When KAg$_2$SbS$_3$ [P-1] is calculated with HSE06, corrected for spin-orbit coupling, the calculated direct band gap is 2.67 eV.
We ran AM05 on CsO12Se2Ta3 [P-3m1, No. 164] and found that its calculated direct band gap is 2.62 eV.
When Tl$_3$VS$_4$ [I-43m] (at the r2SCAN+rVV10 geometry) is calculated with DD-r2SCANH with spin-orbit coupling, the calculated direct band gap is 2.87 eV. Experimentally, Tl3VS4 (I-43m) has a band gap of 1.8 eV.
When InSb$_2$S$_4$Cl [C2/m] (at the r2SCAN+rVV10 geometry) is calculated with PBE0, the calculated direct band gap is 2.86 eV. Measurements on InSb2S4Cl (C2/m) find a band gap of 1.8 eV (UV-vis diffuse reflectance).
When Hg$_7$InS$_6$Cl$_5$ [P-1] (at the r2SCAN+rVV10 geometry) is calculated with HSE06, the calculated direct band gap is 2.53 eV.
We ran an optimally tuned hybrid on B-type Sm$_2$O$_3$ (at the r2SCAN geometry) (remark: 4f levels left out) and found that its calculated direct band gap is 6.07 eV. When Sm2O3 (B-form, C2/m) is measured, the optical gap is 5.04 eV (film, 298 K, UV absorption edge).
When CsCuZrS$_3$ [Cmcm] is calculated with HSEsol, the calculated direct band gap is 1.47 eV. In experiments on CsCuZrS3 (Cmcm), the band gap is 1.42 eV (diffuse reflectance).
We ran r2SCAN+D3 on Zn$_2$SiO$_4$ [R-3] and found that its calculated direct band gap is 3.53 eV. Experiment gives it a band gap of 5.4 eV (willemite).
When Bi12TiO20 [I23] is calculated with r²SCAN, the calculated direct band gap is 3.26 eV.
We ran DD-RSH-CAM with spin-orbit coupling on Ba3Bi2TeO9 [P-3c1] (on the r2SCAN structure) and found that its calculated direct band gap is 3.04 eV.
When GaAs (at the r2SCAN geometry) is calculated with CAM-B3LYP, the calculated direct band gap is 3.49 eV. Measurements on GaAs (F-43m) find a band gap of 1.42 eV (300 K, bulk).
We ran B3LYP on KV$_2$O$_4$(IO$_3$)$_3$ [Ima2] (at the r2SCAN geometry) and found that its calculated direct band gap is 3.16 eV.
When cotunnite-type SrH$_2$ is calculated with B3LYP, the calculated direct band gap is 5.54 eV.
When Sm2Ti2O5S2 [I4/mmm] is calculated with HSE06+D3 (remark: 4f levels left out), the calculated direct band gap is 1.99 eV. When it is measured, the band gap is 2.13 eV.
We ran LC-ωPBE on Cs$_2$Hg$_6$S$_7$ [P4$_2$nm] (at the r2SCAN+rVV10 geometry) and found that its calculated direct band gap is 6.15 eV. In experiments on Cs2Hg6S7 (P42nm), the band gap is 1.64 eV (direct).
When Cs2W3O9(TeO3) [P63] is calculated with HSE06, the calculated direct band gap is 4.14 eV.
When orthorhombic Cu$_2$CdGeS$_4$ is calculated with HSEsol, the calculated direct band gap is 1.75 eV. Experimentally, it has a band gap of 2.05 eV (orthorhombic wurtzite-like, quoted from earlier experiment).
We ran HSE06 on cubic Cs$_2$AgBiCl$_6$ and found that its calculated direct band gap is 3.92 eV.
We ran LC-ωPBE on cotunnite-type PbBr2 [Pnma] (on the r2SCAN+rVV10 structure) and found that its calculated direct band gap is 8.87 eV. Experimentally, it has a band gap of 4.1 eV (8 K, two-photon excitation spectroscopy).
When NaCl-type LuN is calculated with HSE06, the calculated direct band gap is 1.65 eV. Experiment gives it a smallest direct gap of 1.55 eV (optical absorption edge).
We ran r2SCANh on CsLu7S11 [Cmce] (on the r2SCAN+rVV10 structure) and found that its calculated direct band gap is 2.89 eV.
We ran r2SCAN+D4 on chlorargyrite (AgCl) and found that its calculated direct band gap is 3.62 eV. When AgCl (Fm-3m) is measured, the smallest direct gap is 5.15 eV.
We ran r2SCANh on Ca$_4$LaO(BO$_3$)$_3$ [Cm] and found that its calculated direct band gap is 5.82 eV.
We ran evGW0 on alpha-Rh$_2$O$_3$ (at the r2SCAN geometry) and found that its calculated direct band gap is 1.93 eV. Measurements on Rh2O3 (III, Pbca) find a band gap of 1.2 eV.
When Ba$_2$GdInTe$_5$ [Cmc2$_1$] (at the r2SCAN+rVV10 geometry) is calculated with CAM-B3LYP, the calculated direct band gap is 3.78 eV.
When DyVO4 [I41/amd] is calculated with rev-vdW-DF2 (remark: 4f levels left out), the calculated direct band gap is 2.88 eV. Experiment gives DyVO4 (I41/amd) a band gap of 3.65 eV (powder, diffuse reflectance).
We ran B3LYP on Bi3(TeO6)(BO3) [P63] (on the r2SCAN structure) and found that its calculated direct band gap is 4.56 eV.
We ran mBJ on bismuthinite (Bi2S3) [Pnma] (on the r2SCAN+rVV10 structure) and found that its calculated direct band gap is 1.99 eV. As measured, Bi2S3 (Pnma) has a smallest direct gap of 1.7 eV (electrodeposited film).
When delafossite AgInO2 [R-3m] is calculated with rVV10, the calculated direct band gap is 0.80 eV. Experimentally, AgInO2 (R-3m) has a smallest direct gap of 3.0 eV (3-layer polytype, powder, diffuse reflectance).
When Ag$_5$IO$_6$ [R-3c] is calculated with SCAN, the calculated direct band gap is 0.34 eV. Experiment gives it a band gap of 1.4 eV (optical).
When BiO(IO$_3$) [Pca2$_1$] (at the r2SCAN+rVV10 geometry) is calculated with HSE06, the calculated direct band gap is 3.81 eV.
When α-Cs$_3$Sb$_2$Cl$_9$ [P321] (at the r2SCAN+rVV10 geometry) is calculated with G0W0 from HSE06, the calculated direct band gap is 4.19 eV. Measurements on Cs3Sb2Cl9 (orthorhombic beta phase, Pnma) find an optical gap of 2.98 eV (UV-vis diffuse reflectance).